Formula, Space group, Case, Method, Remark, Result, measured
4H-ZnS, P63mc, "+1.6% biaxial strain in the (0001) plane, other dimensions held", AM05, -, energy relative to the unstrained structure 5.553 meV per atom; mean in-plane stress (negative in compression) 2.893 GPa, -
Ta-Mo-Ru-Co compound Ta4Mo2RuCo, "R-3m, #166", -, MACE-MPA-0 (machine-learned potential), -, G_VRH 114.5 GPa; Hill-averaged Young's modulus 301.6 GPa; C11 427.0 GPa; C12 195.7 GPa; C13 202.6 GPa; C33 412.2 GPa, -
In, Pm-3m, at 1 GPa, r2SCAN, -, density of states within about 0.2 eV of the Fermi energy 0.509 states/eV per atom; average v_F 14.31 10⁵ m/s; C11 95.00 GPa; C12 20.50 GPa; C44 -4.99 GPa, -
indium fluoride InF3, "R-3c, #167", at 5 GPa, r2SCAN, -, cell volume per atom 12.9 Å³/atom, InF3 (R-3c) at ambient pressure: volume 15.19 Å³/atom (diffraction)
Al3As2Sb, "Imm2, #44", "+2% strain along the [010] axis, no transverse cell relaxation", HSE06@PBE, -, computed bandgap energy 1.57 eV, -
zirconium platinum silicide ZrPtSi2, "Pmn21, #31", +3% (001) biaxial strain, SCAN, -, density of states within about 0.2 eV of the Fermi energy 0.279 states/eV per atom, -
body-centered cubic Nb, -, -, PBEsol, -, density of states within about 0.2 eV of the Fermi energy 1.482 states/eV per atom; average v_F 5.728 10⁵ m/s, -
SnSe2, -, "sheet, on the lattice of SnS2", PBE, -, mean distance to the closest neighbouring atom 2.696 Å; thickness between the outermost atoms 3.293 Å; Se-site bond length averaged over the 3 nearest neighbours 2.696 Å, -
zirconium sulfide ZrS3, "P21/m, #11", +2% (001) biaxial strain, GFN1-xTB (tight binding), doubtful: it relaxed to a cell whose proportions differ from the given one's by over 8%; without LO-TO splitting, maximum zone-center phonon frequency (no LO-TO splitting) 495 cm-1, unstrained ZrS3 (P21/m): highest zone-centre phonon 530 cm⁻¹ (Raman)
Ge2MgO6Zn, "C2/c, #15", -, r2SCAN, -, Ge-site bond length averaged over the 4 nearest neighbours 1.767 Å, -
scandium lead zirconium oxide Sc2PbZrO6, "Pmn21, #31", -, MACE-MPA-0 (machine-learned potential), -, formation enthalpy -3.08 eV/atom, -
Cu-Al compound Cu2Al3, "P-3m1, #164", +1.6% (0001) biaxial strain, EAM (force field), -, cell volume per atom 16.2 Å³/atom, -
BiSbTe3, R-3m, R-3m order with 33% unlike pairs, SevenNet-0+D3(BJ) (machine-learned potential), -, energy relative to the R-3m ordering with 0% unlike pairs 1.394 meV per atom, -
MoS3SeW, "Cm, #8", +1.5% (100) biaxial strain, PBE, -, reciprocal of the direction-averaged inverse hole effective mass 0.717 m₀, -
Ca-Mg-Sc compound CaMg4Sc, "F-43m, #216", -, PBE+U, -, density of states within about 0.2 eV of the Fermi energy 0.843 states/eV per atom, -
Pd-Ni compound Pd2Ni5, "C2/m, #12", FM, r2SCAN, doubtful: it includes the strain energy of another functional's geometry, formation enthalpy 0.04 eV/atom, -
CdI2-type HfS2, -, +2% strain applied along the [1-100] axis, PBE+D3(BJ), -, unit-cell edge length a 3.649 Å; unit-cell parameter c 5.736 Å; calculated density 6.162 g/cm^3; mean distance to the closest neighbouring atom 2.537 Å; smallest first-neighbour distance of hafnium 2.537 Å; longest Hf–X distance (X = first-shell neighbor) 2.553 Å, "unstrained HfS2 (P-3m1): density 6.18 g/cm³ (pycnometry); unstrained HfS2 (octahedral coordination, P-3m1): a = 3.635, c = 5.837 Å"
MoS2Se6W3, "P3m1, #156", -1% strain applied along the [1-100] axis, LAK, -, computed direct band gap 1.150 eV, -
wurtzite SeZn, -, +1% (0001) biaxial strain, HSE06@PBE, -, computed direct band gap 2.133 eV, "unstrained SeZn (wurtzite, P63mc): band gap 2.8 eV"
hafnium zirconium niobium nitride HfZr2Nb2N5, "R3m, #160", at 16 GPa, PW91, -, density of states within about 0.2 eV of the Fermi energy 0.336 states/eV per atom, -
wurtzite MgO, P63mc, on the lattice of ZnO, PET-OMat-S (machine-learned potential), -, G_VRH 55.14 GPa; Hill-averaged Young's modulus 141.1 GPa; C11 189.1 GPa; C12 77.71 GPa; C13 66.21 GPa; C33 166.6 GPa, "unstrained MgO (Fm-3m): shear modulus 130 GPa, Young's modulus 310 GPa (ceramic, typical value)"
Ta-Al-Co compound TaAlCo4, "F-43m, #216", -, PBE, -, calculated density 10.11 g/cm^3; mean distance to the closest neighbouring atom 2.466 Å; unit-cell edge length a 6.629 Å; Al-site bond length averaged over the 16 nearest neighbours 2.777 Å, -
cobalt nickel silicide CoNi3Si4, "R3, #146", +2% (0001) biaxial strain, PBEsol, -, density of states within about 0.2 eV of the Fermi energy 0.324 states/eV per atom, -
Pd-Ni compound PdNi3, "Cmmm, #65", -, LAK, -, density of states within about 0.2 eV of the Fermi energy 0.566 states/eV per atom; average v_F 4.201 10⁵ m/s; spin polarization ratio near the Fermi energy -52.21 %; largest local spin magnetic moment μ_spin 0.970 μ_B, -
hafnium zirconium nitride HfZrN2, "P4/mmm, #123", +1% strain applied along the [100] axis, r2SCAN, -, cell volume per atom 11.8 Å³/atom, -
sodium zinc bromide Na2ZnBr4, "Pnma, #62", -0.8% (001) biaxial strain, PBEsol, -, conduction-band effective mass 0.35 m₀, -
Cu3SSe2, Cmcm, -, r2SCAN, -, cell volume per atom 18.5 Å³/atom, -
Hf2ZrNbO8, Pmm2, -1.2% biaxial strain in the (010) plane, LDA, -, computed bandgap energy 0.00 eV, -
W-Mo compound WMo, "P21/m, #11", -, BLYP, -, cell volume per atom 16.6 Å³/atom, -
HfSSe, -, "two-dimensional structure, with the lattice vectors of MoSSe", HSE03, -, computed bandgap energy 0.00 eV, -
Mo2SSe3, "P3m1, #156", -, HSE06@PBE, -, computed bandgap energy 1.12 eV, -
WTiS2Te2, P-6m2, -, PBE+D3(BJ), -, calculated density 7.319 g/cm^3; mean distance to the closest neighbouring atom 2.585 Å; unit-cell edge length a 3.407 Å; unit-cell parameter c 12.44 Å; Ti-site bond length averaged over the 6 nearest neighbours 2.455 Å, -